InGa3Se2S2 in P3m1 / r²SCAN0 / calculated largest energy gap near the Fermi level: 2.737 eV / calculated ε(lowest unoccupied) − ε(highest occupied): 2.737 eV
BiIn₂Ag₃O₆ in C2/m / PBE+D3 / calculated largest energy gap near the Fermi level: 1.897 eV / calculated ε(lowest unoccupied) − ε(highest occupied): 1.897 eV
H₂FeO₂, Fe-site Mn in a sheet, 1 out of 7 / PBEsol (remark: doubtful: the cells may differ in a second way, such as a distortion that only some of them made, so their differences needn't come from the stated change) / calculated largest energy gap near the Fermi level: 0.292 eV / calculated ε(lowest unoccupied) − ε(highest occupied): 0.087 eV
ScInAl2S6 in R3, Hg substituting for Al (site 1 of 2), 1 in 8 / PBE0 / calculated largest energy gap near the Fermi level: 2.465 eV / cell spin magnetic moment: 1 μ_B / largest on-site spin moment: 0.095 μ_B
Al₂YLaO₆ in R32, neutral vacancy on the La sublattice, periodic cell with 40 atoms / optB86b-vdW / calculated largest energy gap near the Fermi level: 4.585 eV / calculated ε(lowest unoccupied) − ε(highest occupied): 0.000 eV
ordered Mg₀.₁₂₅Zn₀.₈₇₅O in Amm2 / HSE06 / calculated largest energy gap near the Fermi level: 2.674 eV / calculated ε(lowest unoccupied) − ε(highest occupied): 2.674 eV
NaO in P31m / PBEsol / calculated largest energy gap near the Fermi level: 1.826 eV / calculated ε(lowest unoccupied) − ε(highest occupied): 1.826 eV
FePI in Pmn2₁, P-site Sb, 1 out of 8 / r²SCAN / calculated largest energy gap near the Fermi level: 0.569 eV / calculated ε(lowest unoccupied) − ε(highest occupied): 0.569 eV
In₃P₂As in P3m1, neutral vacancy on the As sublattice, periodic cell with 24 atoms / HSE06 (remark: doubtful) / calculated largest energy gap near the Fermi level: 0.421 eV / cell spin magnetic moment: 0.500 μ_B / largest on-site spin moment: 0.059 μ_B
SrC₂N₂S₂ in C2/c, Sr-site Ca, 1 out of 4 / HSE06@PBE / calculated largest energy gap near the Fermi level: 4.807 eV / calculated ε(lowest unoccupied) − ε(highest occupied): 4.807 eV
Ga₃InSe₃S in P3m1 / PBE+D3(BJ) / calculated largest energy gap near the Fermi level: 0.706 eV / calculated ε(lowest unoccupied) − ε(highest occupied): 0.706 eV
sinoite (disilicon dinitride oxide), neutral Si self-interstitial, periodic cell with 40 atoms / HSE06@PBE / calculated largest energy gap near the Fermi level: 3.389 eV / calculated ε(lowest unoccupied) − ε(highest occupied): 3.389 eV
KBiTe2 in R-3m, As substituting for Te, under -0.8% of biaxial strain in the (0001) plane, 1 in 14 / HSE06 / calculated largest energy gap near the Fermi level: 1.201 eV / calculated ε(lowest unoccupied) − ε(highest occupied): 0.280 eV / cell spin magnetic moment: 1 μ_B / largest on-site spin moment: 0.188 μ_B
ordered Hf₀.₅Zr₀.₅Br₄ in P2, Br-site S (site 2 of 4), 1 out of 32 / PBE0@PBE (remark: doubtful) / calculated largest energy gap near the Fermi level: 2.313 eV
ordered Ge₁.₅Si₁.₅N₄ in R3 / HSEsol / calculated largest energy gap near the Fermi level: 4.615 eV / calculated ε(lowest unoccupied) − ε(highest occupied): 4.615 eV
2H epsilon-gallium selenide / r²SCAN+D3(BJ) / calculated largest energy gap near the Fermi level: 1.266 eV / calculated ε(lowest unoccupied) − ε(highest occupied): 1.266 eV; vs lab value: band gap = 1.98 eV (modulated reflectance at room temperature)
SnGeS₃Se in C2/m, neutral vacancy on the S sublattice (next to 2 Ge and 1 Sn), periodic cell with 24 atoms / LDA / calculated largest energy gap near the Fermi level: 0.280 eV / calculated ε(lowest unoccupied) − ε(highest occupied): 0.280 eV
ferroelectric LiNbO3 in R3c, Ti substituting for Nb, 1 in 8 / HSE06 / calculated largest energy gap near the Fermi level: 4.216 eV / calculated ε(lowest unoccupied) − ε(highest occupied): 0.000 eV / cell spin magnetic moment: 1 μ_B / largest on-site spin moment: 0.237 μ_B; vs lab value: undoped LiNbO3 (R3c): band gap = 4.0 eV (approximate value)
theta-aluminum oxide / PBE0@PBE / calculated largest energy gap near the Fermi level: 7.426 eV / calculated ε(lowest unoccupied) − ε(highest occupied): 7.426 eV; vs lab value: band gap = 7.4 eV (θ)
Mg2GaAl3O8 in R-3m, neutral Ga-on-Mg antisite, 28-atom cell / r²SCAN+D3(BJ) / calculated largest energy gap near the Fermi level: 4.286 eV / calculated ε(lowest unoccupied) − ε(highest occupied): 0.000 eV
calcium sulfate (CaSO₄) in F4̄3m, neutral vacancy on the S sublattice, periodic cell with 24 atoms / HSE06 (remark: doubtful) / calculated largest energy gap near the Fermi level: 3.432 eV
ordered Si₀.₅Ge₀.₅ in R3̄m, Ge-site P (next to 4 Ge), 1 out of 16 / PW91 / calculated largest energy gap near the Fermi level: 0.230 eV / calculated ε(lowest unoccupied) − ε(highest occupied): 0.000 eV; vs lab value: Si0.5Ge0.5 (alloy, amorphous): optical gap = 1.43 eV (film, hydrogenated a-Si,Ge:H, about 50 at.% Ge, magnetron sputtered, Tauc plot)
ordered CdSe₀.₅Te₀.₅ in P4̄m2, at a (001) biaxial strain of +2% / LDA / calculated largest energy gap near the Fermi level: 0.242 eV / calculated ε(lowest unoccupied) − ε(highest occupied): 0.242 eV
In₇P₂As₅ in R3m / r²SCAN / calculated largest energy gap near the Fermi level: 0.287 eV / calculated ε(lowest unoccupied) − ε(highest occupied): 0.287 eV